NbV3O8 (P2/m)
functional: HSE06
V/N: 10.4 Å³ per atom

C40 tantalum disilicide, without spin polarization
functional: r2SCAN
V/N: 14.4 Å³ per atom
measured: TaSi2 (P6422): volume 14.47 Å³/atom (diffraction)

TaGe (Pnma)
functional: r2SCAN
V/N: 16.6 Å³ per atom

HfTa5N6 (P-62m)
functional: r2SCAN
V/N: 11.5 Å³ per atom

MgV4O10 (P-1)
functional: r2SCAN+U
V/N: 12.1 Å³ per atom

Er3PdGe3 (#12), without spin polarization
functional: r2SCAN
V/N: 21.2 Å³ per atom

YCoNi (Imma)
functional: r2SCAN
V/N: 15.3 Å³ per atom

Sc3NiGe2 (Pnma)
functional: r2SCAN
V/N: 18.6 Å³ per atom

tungsten ditelluride (#31)
functional: r2SCAN+D4
V/N: 26.6 Å³ per atom

CaCuZn3 (#63)
functional: r2SCAN+rVV10
V/N: 17.6 Å³ per atom

PbHf7(CN2)16 (C2)
functional: r2SCANh
V/N: 16.1 Å³ per atom

Hf3NbMn8 (#156), without spin polarization
functional: r2SCAN
V/N: 13.5 Å³ per atom